When Cu4O3 (I41/amd) is measured, the volume is 12.09 Å³/atom (diffraction). r2SCAN+rVV10 gives Cu4O3 [I41/amd] a cell volume per atom of 11.7 A^3/atom.
HSEsol predicts that NaLiHSiB3O8 [P21/c] has a lattice parameter a of 6.718 Å, a lattice parameter b of 13.760 Å, a lattice constant c of 7.655 Å and a β of 124.38 degrees.
HSEsol predicts that BaLa2ZnO5 [I4/mcm] has a theoretical smallest direct gap of 4.87 eV.
r2SCAN+D4 gives delafossite CuInO2 (remark: the highest polar mode's) a long-wavelength transverse optical (TO) phonon frequency of 623 1/cm.
Experimentally, BPO4 (I-4) has a refractive index of 1.597 (high-cristobalite type, at 589 nm, mean index) and a size of the birefringence of 0.0052 (at 1014 nm). r2SCAN with independent particles and HSE06's gap, at 589 nm gives cristobalite-type BPO4 [I-4] (on the r2SCAN structure) a n of 1.58 and an optical anisotropy Δn of 0.0127.
As measured, TaCl3 (phase not stated) has a formation enthalpy of -130.5 kcal/mol (298 K). PET-OMat (a learned potential that was trained on PBE), at its own relaxed structure and not DFT's predicts that TaCl3 [C2/m] has a formation energy from the elements of -1.16 eV/atom.
B3LYP predicts that KEuGeS4 [P21] has a formation energy from the elements of -1.24 eV/atom.
r2SCANh gives Fe2(SeO3)3 [P63/m] a theoretical Eg of 3.23 eV.
Experiment gives CoSi (P213) a = 4.44 Å (FeSi type (B20)). DFT (PBEsol) gives ε-CoSi a lattice parameter a of 4.386 Å.
When PtSb2 (Pa-3) is measured, the volume is 22.28 Å³/atom (diffraction). r2SCAN+rVV10 predicts that pyrite-type PtSb2 [Pa-3] has a cell volume per atom of 22.7 A^3/atom.
When Y2SiO5 (C2/c) is measured, the volume is 13.83 Å³/atom (diffraction). revPBE+D3 gives X2-Y2SiO5 [C2/c] a cell volume per atom of 13.4 A^3/atom.
r2SCAN+D4 gives α-VIr [Cmmm] a formation energy from the elements of -0.62 eV/atom.
Experiment gives NiCl2 (R-3m) a formation enthalpy of -315.8 kJ/mol (298 K). DFT (PBE) predicts that CdCl2-type NiCl2 [R-3m] has a formation energy from the elements of -0.67 eV/atom.
Measurements on ZrC (Fm-3m) find a C44 of 159 GPa (rock salt, single crystal). HSE06+D3 gives cubic ZrC a single-crystal elastic constant C33 of 546 GPa, a single-crystal elastic constant C44 of 179 GPa and a single-crystal elastic constant C66 of 179 GPa.
revPBE+D3 gives Sr2Co2O5 [Ima2] a net spin moment of 0.12 μ_B/atom.
Experiment gives BaCu2GeS4 (P31) a volume of 21.65 Å³/atom (diffraction). DFT-LDA gives BaCu2GeS4 [P3121] a cell volume per atom of 20.3 A^3/atom.
Measurements on NaSi3BO8 (P-1) find a bulk modulus of 69 GPa (reedmergnerite, single crystal, high-pressure X-ray diffraction). HSEsol, Reuss's bound, as under hydrostatic pressure predicts that NaSi3BO8 [P-1] has a bulk modulus K of 68 GPa.
HSE06 hybrid DFT predicts that AlOCl [Pmmn] has a theoretical smallest direct gap of 7.48 eV.
When Cs2CdGe3S8 (P212121) is measured, the band gap is 3.38 eV (orthorhombic). PBE0 predicts that Cs2CdGe3S8 [P212121] (on the r2SCAN+rVV10 structure) has a theoretical Eg of 4.13 eV.
vdW-DF-cx gives FeV2O4 [Fd-3m] a theoretical Eg of 0.00 eV.
BLYP gives LiGdF4 [I41/a] (remark: in its own antiferromagnetic order) a net spin moment of 0.00 μ_B/atom.
DFT (PBEsol) gives green phase BaGd2CuO5 a formation energy from the elements of -2.73 eV/atom.
rVV10 predicts that KPb2Cl5 [P21/c] has a lattice parameter a of 8.859 Å, a lattice parameter b of 7.935 Å, a lattice constant c of 12.573 Å and a β of 89.97 degrees.
Experimentally, CsDyCdSe3 (Cmcm) has a band gap of 2.51 eV (single crystal, (001) face). HISS predicts that CsDyCdSe3 [Cmcm] (on the r2SCAN+rVV10 structure) (remark: 4f levels left out) has a theoretical smallest direct gap of 3.53 eV.
Experiment gives BeAlSiO4(OH) (P21/c) a volume of 8.67 Å³/atom (diffraction). PBEsol, at 300 K with vibrations, on the crystal relaxed again in that gives euclase (BeAlSiO4(OH)) a cell volume per atom of 8.8 A^3/atom.
In experiments on As2O5 (P212121), the formation enthalpy is -1.356 eV/atom (298 K). RPBE gives As2O5 [P212121] a formation energy from the elements of -0.88 eV/atom.
DFT (PBEsol) predicts that LuNi2B2C [I4/mmm] has a cell volume per atom of 10.2 A^3/atom.
In experiments on CuGaS2 (I-42d), the band gap is 2.33 eV. RPBE predicts that chalcopyrite CuGaS2 has a theoretical Eg of 0.58 eV.
When ZnWO4 (P2/c) is measured, the highest zone-centre phonon is 908 cm⁻¹ (wolframite, monoclinic, powder, 300 K, Raman scattering). vdW-DF2 predicts that sanmartinite (ZnWO4) (remark: without LO-TO splitting) has a highest-frequency Γ mode without LO–TO splitting of 836 1/cm.
Experimentally, Fe3C (Pnma) has a formation enthalpy of 5.8 kcal/mol (α, 298 K). RPA gives cementite (Fe3C) [Pnma] (on the r2SCAN structure) a formation energy from the elements of 0.05 eV/atom.
As measured, CaZrO3 (Pnma) has a formation enthalpy of -1776 kJ/mol (powder, 298.15 K, hydrofluoric acid solution calorimetry). revTPSS gives lakargiite (CaZrO3) a formation energy from the elements of -3.34 eV/atom.
Experiment gives Ag2GeS3 (Cmc21) a formation enthalpy of -198 kJ/mol (298 K, EMF). OFR2 gives Ag2GeS3 [Cmc21] a formation energy from the elements of -0.24 eV/atom.